First-principles data

PBEsol run on In-Sn compound In5Sn in C2/m, +1.5% (010) biaxial strain finished: volume = 26.0 Å³/atom
PET-OMAD-S (machine-learned potential) run on zincblende GaSb finished: volume = 28.5 Å³/atom
PBEsol run on IrPd2NiGe2 (iridium palladium nickel germanide) in P-4m2, -2.4% strain applied along the [100] axis finished: volume = 14.2 Å³/atom
r²SCAN run on ZrTi3Si4 (zirconium titanium silicide) in Cmc2_1, +3% (100) biaxial strain finished: volume = 16.1 Å³/atom
PBEsol run on infinite-layer CaCoO2 in P4/mmm, +2% strain applied along the [100] axis finished: volume = 11.3 Å³/atom
SevenNet-0 (machine-learned potential) run on YScSi2O7 in C2/c, ordered, space group C2, 33% unlike pairs finished: volume = 12.7 Å³/atom
MACE-MPA-0 (machine-learned potential) run on theta-TaN, +0.8% strain applied along the [1-100] axis finished: volume = 10.9 Å³/atom [experiment: unstrained TaN (P-6m2): volume = 10.78 Å³/atom (diffraction)]
PBE run on C11b NbSi2 finished: volume = 14.9 Å³/atom [experiment: NbSi2 (P6222): volume = 14.60 Å³/atom (diffraction)]
rigid-ion Morse (force field) run on BaCaTiO4 in I4mm finished: volume = 14.0 Å³/atom
MACE-MPA-0 (machine-learned potential) run on Sr2TiSnO6 in P4mm finished: volume = 13.1 Å³/atom
LDA run on SnPbO2 (tin lead oxide) in Cm finished: volume = 17.4 Å³/atom
r2SCAN+rVV10 run on Mo2SSe3 in P-6m2 finished: volume = 20.0 Å³/atom
PBEsol run on MgV2O6 (magnesium vanadium oxide) in C2/m finished: volume = 13.1 Å³/atom [experiment: volume = 11.28 Å³/atom (diffraction)]
PBE+D3(BJ) run on CaN2 in I4/mmm finished: volume = 12.5 Å³/atom
LDA run on Mn-Fe compound MnFe in P4/mmm, -3% (100) biaxial strain (remark: doubtful) finished: volume = 9.5 Å³/atom
PET-OMat-S (machine-learned potential) run on Na12Au2CuAgO8 in Amm2, -2% (001) biaxial strain finished: volume = 17.7 Å³/atom
LAK run on PbTi2SnO6 (lead titanium tin oxide) in P4mm finished: volume = 14.0 Å³/atom
PET-OMat-S (machine-learned potential) run on Al2PAs in R3m, +3% (0001) biaxial strain finished: volume = 23.2 Å³/atom
PBE+D3(BJ) run on Al5As4Sb in I-4m2, +1% (001) biaxial strain finished: volume = 24.3 Å³/atom
PBE run on SnWO5 (tin tungsten oxide) in Pmc2_1, -1.6% (100) biaxial strain finished: volume = 17.5 Å³/atom
PBEsol run on In3Ga2AlN6 in P3m1, -3% uniaxial strain along [11-20] finished: volume = 13.1 Å³/atom
LDA run on In-Ga-Bi compound InGaBi2 in R3m finished: volume = 33.8 Å³/atom
PBEsol run on AgIn2N (silver indium nitride) in P4/mmm finished: volume = 23.9 Å³/atom
r²SCAN run on face-centered cubic Au finished: volume = 17.8 Å³/atom [experiment: volume = 16.88 Å³/atom (293 K, diffraction)]